First-principles data

When AgF (Fm-3m) is measured, the zone-centre TO phonon is 176 cm⁻¹ (low temperature). revPBE+D3 gives rocksalt silver monofluoride (remark: without LO-TO splitting) a highest-frequency Γ mode without LO–TO splitting of 178 1/cm.
Measurements on Ni2MnGa (Fm-3m) find a saturation moment per atom of 1.05 μB. HSE06+D3 predicts that Ni2MnGa (space group Fm-3m) has a magnetization M of 1.50 μB per atom.
rVV10 predicts that vacancy-ordered double perovskite rubidium hexabromostannate(IV) (space group Fm3̄m, cubic) has an enthalpy of formation of -1.21 eV/atom.
Experiment gives NaF (Fm-3m) a bulk modulus of 48.2 GPa (300 K, adiabatic). r2SCAN+rVV10 predicts that rocksalt sodium fluoride has a compression modulus of 57 GPa.
r²SCAN predicts that thenardite-type cadmium orthosilicate has an energy of cohesion of 4.67 eV/atom.
rVV10 predicts that Cs2KMnF6 (space group Fm-3m) has a spin contribution to the Mn magnetic moment of 3.15 Bohr magnetons.
Measurements on ZnSiAs2 (I-42d) find a band gap of 1.7 eV (chalcopyrite, 298 K). r2SCAN0 gives chalcopyrite zinc silicon diarsenide a theoretical band gap of 2.55 eV.
As measured, TlCl (Pm-3m) has a band gap of 3.2 eV (single crystal, luminescence excitation spectra). GGA-PBE gives B2 thallous chloride a theoretical band gap of 2.20 eV.